- monoclinic TaWCN in Pm: HSE06 electronic DOS in a window of about ±0.2 eV centered on the Fermi energy 0.042 states/eV per atom
- monoclinic MgFe2O3 in C2/m, pressure: 3 GPa: HSE06 (remark: not the ground state; doubtful) ω_max(Γ) of the simulation cell 960.0 cm⁻¹, maximum local spin moment 3.561 μ_B
- hexagonal NiCuAl2 in P-6m2: SOGGA11 calculated energy gap 0.00 eV
- Ta2CO in P-3m1: SevenNet-l3i5 (machine-learned potential) B_0 356 GPa
- Li2ZnI4 in Cmmm: PBEsol electron effective mass 0.41 m_0
- Sc2SbAs in R-3m: PET-OMAD-S (machine-learned potential) (remark: without LO-TO splitting) top zone-centre optical mode 245 cm⁻¹
- tetragonal ordered Sn0.3Si0.7 in I-4m2, (001) plane strained biaxially by -1%: r2SCAN volume per atom 23.7 Å^3/atom
- trigonal ordered Sc0.5Al0.5N in P3m1: GW (G0W0 from r2SCAN) calculated energy gap 4.45 eV
- NbSi3CGe3 in Pmm2: SCAN E_f 0.26 eV atom⁻¹
- HfNiBi in F-43m, +3% biaxial strain in the (110) plane: SevenNet-0 (machine-learned potential) total energy per atom referenced to zero strain 10.32 meV per atom, average in-plane stress (tensile positive) 2.701 GPa
- tetragonal LaSi2Sb in P4/mmm: TM (remark: doubtful) electronic DOS in a window of about ±0.4 eV centered on the Fermi energy 0.538 states/eV per atom
- tetragonal Ir2ZnAl in P4/mmm: PBEsol E_f -0.58 eV atom⁻¹
- 8H-SiC, pressure: 2 GPa: r2SCAN+D4 volume per atom 10.2 Å^3/atom; vs measured: SiC (8-layer polytype, P63mc) at ambient pressure: volume 10.34 Å³/atom (diffraction)
- tetragonal Mg2GeSe4 in I-42m: MS-PBEl E_f -0.85 eV atom⁻¹
- rhombohedral ordered CuAl1.5Ga0.5O4 in R-3m: MACE-MPA-0 (machine-learned potential) B_0 172 GPa
- hexagonal TiAu5 in P-62m, in the ScAu5 lattice: PBEsol phonon-limited basal-plane resistivity at 300 K 34.93 μΩ cm, 300 K lattice-scattering resistivity along c 25.22 μΩ cm, e-ph coupling constant 0.476, mean free path of electrons at 300 K 4.949 nm
- trigonal ordered Mg0.5Cd0.5S0.5Se0.5 in P3m1: M06-SX calculated smallest direct gap 2.328 eV
- monoclinic ordered CaHf0.5Zr0.5N2 in P2/m: MS-PBEl (remark: doubtful) electron effective mass 0.30 m_0
- rhombohedral ordered In0.25Ga0.75P0.5Sb0.5 in R3m: SOGGA min. optical phonon freq. at Γ (imag. as negative) 25.88 cm⁻¹
- hexagonal SrCdOTe in P6_3mc: SevenNet-l3i5 (machine-learned potential) B_0 42 GPa
- ScAlO3 in R3c: mBJ directionally averaged hole effective mass (harmonic mean) 1.364 m_0
- monoclinic ordered K0.5Na0.5GeH3 in Pm: SG4 E_f -0.04 eV atom⁻¹
- tetragonal LiSr2NTe in P4/mmm: PBEsol G_H 37.63 GPa, VRH Young's modulus 90.29 GPa, elastic stiffness c11 110.0 GPa, elastic stiffness c12 22.86 GPa, elastic stiffness c13 26.77 GPa, elastic stiffness c33 81.47 GPa
- hexagonal Sc2GaC in P6_3/mmc: r2SCAN electronic DOS in a window of about ±0.2 eV centered on the Fermi energy 0.574 states/eV per atom